DFT results

GGA-PBEsol gives AlGaIn2N4 (Amm2, #38) ([100] axis strained uniaxially by +0.5%) a mean atomic volume of 13.1 Å³/atom.
PET-OMAD-S (machine-learned potential) predicts that NiAs-type IrSn (P63/mmc) (-0.75% biaxial strain in the (11-20) plane) has a mean atomic volume of 19.1 Å³/atom. When unstrained IrSn (P63/mmc) is measured, the volume is 19.05 Å³/atom (diffraction).
HSE predicts that AlW5 (C2/m, #12) has a mean atomic volume of 15.6 Å³/atom.
PET-MAD-S 1.6 (machine-learned potential) gives AgSnZr (P-62m, #189) a mean atomic volume of 20.5 Å³/atom.
r²SCAN gives Hf2Mn2Si4VZr (Cm, #8) ([010] axis strained uniaxially by +0.8%) a mean atomic volume of 15.2 Å³/atom.
r2SCAN+D3(BJ) gives C4H3BrN2 (P21/c, #14) (3 GPa) a mean atomic volume of 10.4 Å³/atom. Measurements on C4H3BrN2 (P21/c) at ambient pressure find a volume of 12.61 Å³/atom (193 K, diffraction).
LDA predicts that MgPd3Y2 (P4/mmm, #123) has a mean atomic volume of 18.5 Å³/atom.
GFN1-xTB (tight binding) gives SnSi6C7 (Imm2) a mean atomic volume of 11.5 Å³/atom.
r²SCAN predicts that In2Ga2PAs3 (Cmm2) (P1 order with 67% unlike pairs) has a mean atomic volume of 24.8 Å³/atom.
vdW-DF predicts that CGe5Si8 (R3m, #160) (-2% (0001) biaxial strain) has a mean atomic volume of 20.5 Å³/atom.
r²SCAN gives Co7Nb2 (C2/m, #12) (remark: doubtful) a mean atomic volume of 12.3 Å³/atom.
vdW-DF3-opt1 gives Ag2CuRu2 (I4/mmm, #139) a mean atomic volume of 14.5 Å³/atom.